First-principles data

Crystal & Symmetry & System & experiment & Functional & Remark & Result \\
\hline
TaVS$_{5}$ & I4mm & - & - & PET-OMAD-S (machine-learned potential) & without LO-TO splitting & highest Γ-point phonon frequency 511 cm⁻¹ \\
ScGe$_{2}$SbTe$_{5}$ & P3m1 & +0.75% shear strain between [11-20] and [0001] & - & DFT-LDA & - & CBM effective mass 0.38 m0 \\
RuNiSi$_{4}$ & R$\bar{3}$m & at 2.5 GPa & - & PET-OMat-S (machine-learned potential) & - & volume 14.1 Å³ per atom \\
AuBiF$_{4}$ & Cmmm & - & - & r²SCAN & - & volume 19.2 Å³ per atom \\
lanthanum aluminum oxide (LaAlO$_{3}$) & P2$_{1}$/m & - & LaAlO3 (perovskite, R-3c): formation enthalpy -1801.6 kJ/mol (298 K) & MACE-MPA-0 (machine-learned potential) & - & ΔH$_{f}$ -3.42 eV atom⁻¹ \\
Cs$_{3}$BrI$_{2}$ & C2/m & +3% biaxial strain in the (010) plane, other dimensions held & - & GGA-PBEsol & - & orientationally averaged effective hole mass (harmonic average) 1.162 m0; energy relative to the unstrained structure 6.620 meV per atom; mean in-plane normal stress in the tension-positive convention 0.763 GPa \\
lead metastannate (PbSnO$_{3}$) & Amm2 & -3% uniaxial strain along [001] & unstrained PbSnO3 (Fd-3m): band gap 2.8 eV (powder, UV-vis diffuse reflectance) & WC & - & calculated E$_{g}$ 1.03 eV \\
Ge$_{3}$SiC & R3m & -3% uniaxial strain along [0001] & - & GGA-PBEsol & - & energy relative to the unstrained structure 11.06 meV per atom; axial stress under uniaxial loading (tensile positive) -6.595 GPa \\
Zn2ZrTiO6 & R-3 & R-3 order with 100% unlike pairs & - & GGA-PBE & - & theoretical density 5.345 g/cm3; mean nearest-neighbor separation 1.986 Å; a 5.273 Å; unit-cell parameter c 28.32 Å \\
Cd2HgTe3 & I-4m2 & - & - & GGA-PBE & - & calculated lowest direct bandgap 0.292 eV \\
NaZn$_{2}$BO$_{3}$F$_{2}$ & R32 & at 5 GPa & - & HSE06@PBE & - & calculated E$_{g}$ 4.99 eV \\
Li$_{5}$TaO$_{5}$ & C2/m & +1.5% uniaxial strain along [100], other dimensions held & - & GGA-PBE & - & energy relative to the unstrained structure 1.116 meV per atom; axial stress under uniaxial loading (tensile positive) 2.371 GPa \\
Cu$_{5}$NiSn$_{2}$ & Pm & +1.6% uniaxial strain along [001] & - & LAK & - & near-Fermi-level density of states (DOS, window half-width ≈ 0.2 eV) 0.335 states/eV per atom \\
VTaTiC$_{3}$ & P3m1 & - & - & GGA-PBEsol & - & near-Fermi-level density of states (DOS, window half-width ≈ 0.2 eV) 0.333 states/eV per atom; Drude ħω_p (rms average over x, y and z) 4.580 eV; intraband plasma frequency ω$_{p}$ (E ∥ ab) 4.673 eV; c-axis Drude plasma frequency 4.387 eV; orientation-averaged ρλ product 11.88 10⁻¹⁶ Ω m²; basal-plane resistivity scaling figure of merit (ρ$_{0λ}$) 11.45 10⁻¹⁶ Ω m² \\
4Hb-TaSe2 & P63/mmc & -1.2% biaxial strain in the (0001) plane & - & PBE+D3(BJ) & - & near-Fermi-level density of states (DOS, window half-width ≈ 0.4 eV) 0.518 states/eV per atom; energy relative to the unstrained structure 3.620 meV per atom; mean in-plane normal stress in the tension-positive convention -2.314 GPa \\
Mg$_{2}$CdZn$_{3}$O$_{6}$ & Pmmm & -0.8% biaxial strain in the (001) plane & - & PET-OMat-S (machine-learned potential) & - & volume 10.6 Å³ per atom \\